DFT (PBEsol) run on TiGeSi [C2/c] finished: volume = 15 Å³/atom
r2SCAN meta-GGA run on Ti3Rh5 [Pbam] (remark: doubtful: the average over energy may be far from the value at the Fermi level itself, and can even change the other way) finished: density of states within about 0.4 eV of the Fermi level = 0.500 states/eV per atom
DFT (PBEsol) run on tetragonal In₂SbAs [P4̄m2], Al-for-In substitution, on 1 of 16 sublattice sites finished: substitution energy = -0.2 eV
DFT (PBE) run on T2-Al₂MgC₂, Cu-for-Mg substitution, on 1 of 9 sublattice sites finished: computed gap between filled and empty levels = 0.000 eV
DFT (PBEsol) run on orthorhombic Ni₄GeSi [Pmn2₁], (100) surface, 5.6 Å thick finished: work function = 4.9 eV
DFT (PBE) run on tetragonal RuTiCa₂O₆ [P4/mmm] finished: volume = 12 Å³/atom
WC run on monoclinic Mg₂Sr₄P₃Cl₃ [C2/m] finished: computed band gap = 0.0 eV
DFT (PBEsol) run on ScAl3O6 [Cm] finished: formation energy = -3.1 eV/atom
PET-OMat-S (machine-learned potential) run on TaNbAsP [Imm2], (100) surface, 5.0 Å film finished: surface energy = 2.3 J/m2
DFT (PBE) run on NiAs-type CuSn finished: volume = 19 Å³/atom [measured: volume = 19.33 Å³/atom (diffraction)]
r2SCAN meta-GGA run on thorite (thorium silicate) finished: shear modulus (Hill average) = 60.44 GPa, Young's modulus (Hill average) = 162.8 GPa, elastic constant C11 = 315.7 GPa, elastic constant C12 = 48.65 GPa, elastic constant C13 = 126.3 GPa, elastic constant C33 = 402.2 GPa
DFT (PBEsol) run on trigonal SnSi₇ [P3m1], As-for-Sn substitution, on 1 of 4 sublattice sites finished: lattice constant a = 3.903 Å, lattice constant c = 12.89 Å, mean distance from the doped site to its 4 nearest neighbours = 2.430 Å, change in volume per atom = -1.413 %
HSE06 hybrid DFT run on tetragonal MgHg₂SeTe₂ [I4̄m2], (100) surface, 9.2 Å thick finished: computed band gap = 1.6 eV
DFT-LDA run on rhombohedral ZnHgTe₂ [R3m] finished: computed band gap = 0.0 eV
r2SCAN+D4 run on tetragonal Na₃K₂Br₅ [I4/mmm], Rb-for-K substitution, on 1 of 10 sublattice sites (remark: doubtful: it includes the strain energy of another functional's geometry) finished: substitution energy = 0.2 eV
DFT-LDA run on trigonal GeBrI [P3m1], 2D form, 2L (remark: doubtful) finished: ionization potential = 5.7 eV
PBE+D3(BJ) run on trigonal HfSSe [P3m1], 2D form, 2L finished: computed smallest direct gap = 1.559 eV
DFT (PBE) run on monoclinic Pb₇Ba₃Ge₂ [C2/m] finished: formation energy = -0.3 eV/atom
PET-OMat-S (machine-learned potential) run on hexagonal PbAgY [P6̄2m], (101̄0) surface, 13.1 Å thick finished: surface energy = 1.0 J/m2
rev-vdW-DF2 run on Mo2SeTe3 [Pmm2] finished: lattice constant a = 3.476 Å, lattice constant b = 13.88 Å, lattice constant c = 6.017 Å, density = 7.479 g/cm³, mean distance to the nearest neighbour = 2.666 Å, mean distance from Mo to its 6 nearest neighbours = 2.685 Å
r2SCAN meta-GGA run on cubic SnPdTh [F4̄3m] finished: lattice constant a = 6.779 Å, density = 9.748 g/cm³, mean distance to the nearest neighbour = 2.935 Å, shortest distance between two atoms = 2.935 Å
HSE06+D3(BJ) run on alpha-quartz SiO2 [P3121], (0001) surface, 9.1 Å film finished: computed band gap = 5.4 eV [measured: bulk SiO2 (quartz, P3121): band gap = 9.0 eV (approximate)]
DFT (PBEsol) run on Fe2PtPd [Pmmm], (110) surface, 4.3 Å film finished: density of states within about 0.2 eV of the Fermi level = 0.938 states/eV per atom, largest spin moment on one atom = 3.015 μB
DFT (PBEsol) run on SrAg4PSb [R3m], neutral Sb vacancy, 28-atom cell finished: density of states within about 0.4 eV of the Fermi level = 0.206 states/eV per atom